Calculated properties

Compound; Symmetry; Case; Theory; Result; observed
Sn4PbSi3; R3m; same cell size and shape as Sn4GeSi3; r2SCAN; lowest optical-branch frequency at the BZ center (negative for an imaginary mode) 23.61 1/cm; -
HfTiMnPt; P4mm; -; HSE06; volume per atom 16 Å^3/atom; -
CdAl2GeN4; I-42m; -; PET-OMat-S (machine-learned potential); "elastic tensor component C44 127.0 GPa; Poisson's ratio (Hill) 0.271; longitudinal sound speed in the polycrystalline material 7.477 km s⁻¹; isotropic aggregate VS 4.192 km s⁻¹; θD from elastic constants 606.7 K"; -
fluorite-type GeO2; -; -; LAK; volume per atom 9 Å^3/atom; GeO2 (P42/mnm): volume 9.20 Å³/atom (diffraction)
In2Se5S; P1; +2% uniaxial strain along [001]; rVV10; lowest optical-branch frequency at the BZ center (negative for an imaginary mode) 34.61 1/cm; -
Y3AlO; Pm-3m; -; WC; near-Fermi-level density of states (DOS, window half-width ≈ 0.4 eV) 0.598 states/eV per atom; -
Nb2Au; P-1; -; r2SCAN; "lattice parameter along the a axis 3.443 Å; b 5.505 Å; cell length c 6.187 Å; theoretical density 11.88 g cm⁻³; average nearest-neighbour interatomic distance 2.793 Å; average distance d_avg from Nb to the 10 nearest atoms 2.896 Å"; -
SnO2; Ibam; at p = 6 GPa; PET-MAD-S 1.6+D3(BJ) (machine-learned potential); volume per atom 13 Å^3/atom; SnO2 (P42/mnm) at ambient pressure: volume 11.92 Å³/atom (diffraction)